compound & symmetry & case & functional & remark & average volume per atom [Å^3/atom] & observed \\
\hline
Zr4CrN5 & R-3m & - & PET-OMat-S (machine-learned potential) & - & 11.4 & - \\
Ba$_{2}$CuO$_{3}$ & Immm & +3.6% biaxial strain in the (001) plane & GAM & - & 18.9 & - \\
PF$_{3}$ & P6$_{3}$ & at 3 GPa & rev-vdW-DF2 & - & 14.0 & - \\
ordered Ba$_{0.5}$Sr$_{1.5}$Cd$_{2}$Bi$_{2}$S & Amm2 & at 1.5 GPa & PET-OMAD-S (machine-learned potential) & - & 29.9 & - \\
orthorhombic In$_{2}$W$_{3}$O$_{12}$ & - & +3% biaxial strain in the (001) plane & HSE06 & - & 19.7 & unstrained In2W3O12 (Pbcn): volume = 18.38 Å³/atom (diffraction) \\
SnGe4Se3Te2 & I4mm & +1% biaxial strain in the (110) plane & r2SCAN & - & 26.4 & - \\
VGaF$_{3}$ & Pm$\bar{3}$m & -1% biaxial strain in the (001) plane & PBEsol & - & 13.3 & - \\
Ta$_{2}$Se$_{3}$ & P2$_{1}$/m & -0.75% biaxial strain in the (100) plane & r2SCAN & - & 20.1 & - \\
Cu$_{2}$HgSnS$_{2}$Te$_{2}$ & Fmm2 & - & PBEsol+D3(BJ) & - & 24.2 & - \\
AgAlO2 & Pna21 & - & HSE06 & - & 12.8 & volume = 12.73 Å³/atom (diffraction) \\
HfSi3C4 & Amm2 & Amm2 order & GFN1-xTB (tight binding) & - & 12.5 & - \\
In$_{2}$B$_{2}$PAs$_{3}$ & Cm & -0.75% biaxial strain in the (010) plane & PET-OMAD-S (machine-learned potential) & - & 19.2 & - \\
C$_{6}$At$_{6}$ & P2$_{1}$/c & - & r2SCAN+rVV10 & - & 26.4 & - \\
AuNbN$_{2}$ & R$\bar{3}$m & - & PET-OMAD-S (machine-learned potential) & - & 13.0 & - \\
Ni$_{8}$N & Fm$\bar{3}$m & spins ferromagnetic & PBEsol & - & 10.0 & - \\
ordered Sc$_{4.5}$In$_{1.5}$N & P$\bar{3}$m1 & - & HSE06 & - & 19.3 & - \\
C$_{8}$H$_{12}$O$_{4}$ & P$\bar{1}$ & at 2 GPa & rVV10 & - & 7.3 & C8H12O4 (P-1) at ambient pressure: volume = 8.54 Å³/atom (298 K, diffraction) \\
SrAu$_{3}$Ni$_{2}$ & P6/mmm & - & HSE06 & - & 18.7 & - \\
RuPt$_{4}$NiSi$_{4}$ & Amm2 & +0.5% uniaxial strain along [100] & PET-OMat-S (machine-learned potential) & - & 14.5 & - \\
Sr$_{2}$Pt$_{6}$Si & C2/m & +1.5% uniaxial strain along [100] & MACE-MPA-0 (machine-learned potential) & - & 19.1 & - \\
Mn$_{6}$CN$_{2}$ & P$\bar{3}$1m & at 15 GPa & LDA & doubtful: it relaxed to a cell whose proportions differ from the given one's by over 8% & 8.3 & - \\
Li$_{6}$UO$_{6}$ & R$\bar{3}$m & - & r2SCAN+D4 & - & 11.3 & volume = 11.35 Å³/atom (diffraction) \\
ordered TaW$_{0.5}$Mo$_{0.5}$N$_{2}$ & P3m1 & at 2 GPa & r2SCAN-L & - & 10.5 & - \\
Ge$_{2}$Ga$_{2}$S$_{5}$ & P$\bar{3}$m1 & - & rev-vdW-DF2 & - & 19.3 & - \\
ordered Al$_{2}$Se$_{2}$Te$_{0.5}$S$_{0.5}$ & Pmm2 & - & CHGNet 0.3.0 (machine-learned potential) & - & 28.1 & - \\
Au$_{3}$AgSn$_{3}$ & Cm & +0.5% biaxial strain in the (100) plane & r2SCAN & - & 22.3 & - \\
Ti$_{3}$Sn & Pm$\bar{3}$m & +0.8% biaxial strain in the (001) plane & r2SCAN & - & 18.0 & - \\
Cd$_{7}$Se$_{3}$Te$_{4}$ & R3m & - & Stillinger-Weber (force field) & - & 31.2 & - \\
TiAu$_{2}$Ga & P4/mmm & - & PBEsol & - & 16.5 & - \\
Co$_{2}$NiGa & P4/mmm & spins parallel & LDA & - & 10.7 & - \\
VPd$_{2}$Ge & I4/mmm & - & PBEsol & not the ground state & 14.1 & - \\
AsO$_{2}$ & Pmna & at 6 GPa & r2SCAN+D3(BJ) & - & 12.0 & AsO2 (Pnma) at ambient pressure: volume = 13.63 Å³/atom (diffraction) \\